DFT-HSE06 run on TiSn3S7Se (space group R3m), uniaxial strain ∥ [0001]: +1% finished: volume = 23.3 Å³/atom
WC run on ordered Ga0.5Al0.5P0.5Sb0.5 (space group P-4m2) finished: E_form = -0.25 eV atom⁻¹
DFT-HSE06 run on InGaWO6 (space group P-31c) finished: length of lattice vector a = 5.064 Å, cell parameter along the c axis = 9.246 Å, density ρ = 7.511 g cm⁻³, mean NN distance = 1.953 Å, shortest center-to-vertex distance in the W coordination polyhedron = 1.915 Å, maximum first-shell bond length around tungsten = 1.915 Å
r2SCAN+D3(BJ) run on AlGaSe2 (space group Cm) finished: E_form = -0.76 eV atom⁻¹
rVV10 run on C6H6Cl6FeO9Ru2 (space group P-1), at 0.5 GPa finished: net magnetic moment μ = 0.13 μB/atom
evGW0@r2SCAN run on Pb6S2SeTe3 (space group C2/m) finished: computed E_g = 1.01 eV
BLYP run on BaLa5S8 (space group I-4) (remark: doubtful: it includes the strain energy of another functional's geometry) finished: E_form = -2.23 eV atom⁻¹
MACE-MPA-0+D3(BJ) (machine-learned potential) run on YScN2 (space group C2) finished: E_form = -1.95 eV atom⁻¹
HSE12s run on Ag3VO4 (space group P-43m), on the lattice of Ag3PO4 finished: computed minimum direct band gap = 2.906 eV
rVV10 run on SiP4Se7 (space group P-3m1) finished: G_VRH = 26.86 GPa, VRH Young's modulus = 67.45 GPa, elastic constant C11 = 107.9 GPa, elastic constant C12 = 37.54 GPa, elastic constant C13 = 25.83 GPa, elastic constant C33 = 51.57 GPa
r2SCAN+rVV10 run on UCo2Ni2In (space group Imm2) finished: volume = 13.6 Å³/atom
PET-OMAD-S (machine-learned potential) run on La2MoO6 (space group I-42m), at 3 GPa finished: volume = 16.3 Å³/atom; vs experimental value: La2MoO6 (I-42m) at ambient pressure: volume = 14.85 Å³/atom (diffraction)